Simulation summary

orthorhombic TiSn2O6 [Pbcn, no. 60] by G0W0 with the Bethe-Salpeter equation (from r2SCAN) (remark: only a floor, since the binding energy is only a ceiling) → calculated E_g^opt (G0W0+BSE) 4.01 eV, lowest direct excitonic transition energy from G₀W₀ and the Bethe–Salpeter equation 4.01 eV
ZnAl2O4 spinel [Fd-3m, no. 227] by G0W0 with the Bethe-Salpeter equation (from r2SCAN) → calculated E_g^opt (G0W0+BSE) 6.75 eV, lowest direct excitonic transition energy from G₀W₀ and the Bethe–Salpeter equation 6.77 eV, calculated exciton binding energy included in the optical gap 0.44 eV
orthorhombic NaGaO2 [Pnma, no. 62] by G0W0 with the Bethe-Salpeter equation (from r2SCAN) → calculated E_g^opt (G0W0+BSE) 4.78 eV, lowest direct excitonic transition energy from G₀W₀ and the Bethe–Salpeter equation 4.79 eV, calculated exciton binding energy included in the optical gap 0.55 eV
wurtzite SiC by G0W0 with the Wannier-Mott model (from r2SCAN) (remark: estimated for the indirect exciton, with the direct one at 5.35 eV, and with the binding by the Wannier-Mott model) → calculated E_g^opt (G0W0+BSE) 3.46 eV; vs experimental value: band gap 3.33 eV (2H)
hexagonal BeWO4N2 [P63mc, no. 186] by G0W0 with the Bethe-Salpeter equation (from r2SCAN) → calculated E_g^opt (G0W0+BSE) 5.58 eV, lowest direct excitonic transition energy from G₀W₀ and the Bethe–Salpeter equation 5.61 eV, calculated exciton binding energy included in the optical gap 2.29 eV
Sr2Si3O8 [P21/c] by G0W0 with the Bethe-Salpeter equation (from r2SCAN) → calculated E_g^opt (G0W0+BSE) 6.80 eV, lowest direct excitonic transition energy from G₀W₀ and the Bethe–Salpeter equation 6.80 eV, calculated exciton binding energy included in the optical gap 0.85 eV
monoclinic SmTaO4 [C2/c, no. 15] by G0W0 with the Bethe-Salpeter equation (from r2SCAN) (remark: estimated for the indirect exciton, with the direct one at 5.48 eV; 4f levels left out) → calculated E_g^opt (G0W0+BSE) 5.31 eV; vs experimental value: optical gap 3.68 eV (diffuse reflectance)
RbKHfO2(O2) [P21/c] by G0W0 with the Bethe-Salpeter equation (from r2SCAN) → calculated E_g^opt (G0W0+BSE) 3.87 eV, lowest direct excitonic transition energy from G₀W₀ and the Bethe–Salpeter equation 3.91 eV, calculated exciton binding energy included in the optical gap 3.03 eV
tetragonal Sc2IF5 [P4/mmm, no. 123] by G0W0 with the Bethe-Salpeter equation (from r2SCAN) → calculated E_g^opt (G0W0+BSE) 4.13 eV, lowest direct excitonic transition energy from G₀W₀ and the Bethe–Salpeter equation 4.19 eV, calculated exciton binding energy included in the optical gap 1.23 eV
orthorhombic ordered Sr0.75Ca0.25Se [Cmmm, no. 65] by G0W0 with the Wannier-Mott model (from r2SCAN) (remark: with the binding by the Wannier-Mott model) → calculated E_g^opt (G0W0+BSE) 3.85 eV, lowest direct excitonic transition energy from G₀W₀ and the Bethe–Salpeter equation 3.88 eV
rhombohedral CaIn2Se4 [R-3m, no. 166] by G0W0 with the Wannier-Mott model (from r2SCAN) (remark: with the binding by the Wannier-Mott model) → calculated E_g^opt (G0W0+BSE) 1.38 eV, lowest direct excitonic transition energy from G₀W₀ and the Bethe–Salpeter equation 1.38 eV
Ca26ThC27Se9 [P-6m2] by G0W0 with the Bethe-Salpeter equation (from r2SCAN) → calculated E_g^opt (G0W0+BSE) 0.59 eV, calculated exciton binding energy included in the optical gap 0.64 eV
tetragonal ordered K0.5Na0.5S2 [I-42d, no. 122] by G0W0 with the Bethe-Salpeter equation (from r2SCAN) (remark: estimated for the indirect exciton, with the direct one at 2.85 eV) → calculated E_g^opt (G0W0+BSE) 2.77 eV
tetragonal Li2Ca2IF5 [P4/nmm, no. 129] by G0W0 with the Bethe-Salpeter equation (from r2SCAN) (remark: estimated for the indirect exciton, with the direct one at 6.39 eV) → calculated E_g^opt (G0W0+BSE) 6.18 eV
chalcopyrite-type ZnSiP2 by G0W0 with the Wannier-Mott model (from r2SCAN) (remark: with the binding by the Wannier-Mott model) → calculated E_g^opt (G0W0+BSE) 2.12 eV, lowest direct excitonic transition energy from G₀W₀ and the Bethe–Salpeter equation 2.12 eV; vs experimental value: band gap 2.13 eV (77 K, pseudodirect or indirect, weak, E perpendicular to c, possibly defect-related, absorption)
ilmenite-type TiSnO3 [R-3, no. 148] by G0W0 with the Wannier-Mott model (from r2SCAN) (remark: estimated for the indirect exciton, with the direct one at 2.79 eV, and with the binding by the Wannier-Mott model) → calculated E_g^opt (G0W0+BSE) 2.34 eV; vs experimental value: band gap 1.82 eV (powder, diffuse reflectance)
triclinic S6O17 [P1, no. 1] by G0W0 with the Bethe-Salpeter equation (from r2SCAN) → calculated E_g^opt (G0W0+BSE) 4.32 eV, lowest direct excitonic transition energy from G₀W₀ and the Bethe–Salpeter equation 4.32 eV, calculated exciton binding energy included in the optical gap 2.12 eV
tetragonal ordered Mg0.5Hg0.5Te [P-4m2, no. 115] by G0W0 with the Wannier-Mott model (from r2SCAN) (remark: with the binding by the Wannier-Mott model) → calculated E_g^opt (G0W0+BSE) 1.68 eV, lowest direct excitonic transition energy from G₀W₀ and the Bethe–Salpeter equation 1.68 eV
Na6SeS5 [P31m] by G0W0 with the Bethe-Salpeter equation (from r2SCAN) (remark: estimated for the indirect exciton, with the direct one at 2.96 eV) → calculated E_g^opt (G0W0+BSE) 2.04 eV
triclinic PdHf15O32 [P1, no. 1] by G0W0 with the Bethe-Salpeter equation (from r2SCAN) → calculated E_g^opt (G0W0+BSE) 2.23 eV, calculated exciton binding energy included in the optical gap 1.47 eV
tetragonal MgGa2SiP4 [I-42m, no. 121] by G0W0 with the Wannier-Mott model (from r2SCAN) (remark: with the binding by the Wannier-Mott model) → calculated E_g^opt (G0W0+BSE) 2.37 eV, lowest direct excitonic transition energy from G₀W₀ and the Bethe–Salpeter equation 2.37 eV
monoclinic BaLaMgSbO6 [Pc, no. 7] by G0W0 with the Bethe-Salpeter equation (from r2SCAN) → calculated E_g^opt (G0W0+BSE) 5.50 eV, lowest direct excitonic transition energy from G₀W₀ and the Bethe–Salpeter equation 5.57 eV, calculated exciton binding energy included in the optical gap 0.44 eV